Simulation summary

Q: What does LDA give for TaAu3Al2 (space group P4/mmm)?
A: The average volume per atom is 15.9 Å³ per atom.

Q: What does vdW-DF3-opt2 give for Ag3AuSe2 (space group R32)?
A: The average volume per atom is 25.2 Å³ per atom.
When Ag3AuSe2 (I4132) is measured, the volume is 20.52 Å³/atom (diffraction).

Q: What does PET-MAD-S 1.6 (machine-learned potential) give for SrPtAs (space group I41md)?
A: The average volume per atom is 23.4 Å³ per atom.

Q: What does HISS give for SrMgZn2 (space group R-3m)?
A: The average volume per atom is 26.2 Å³ per atom.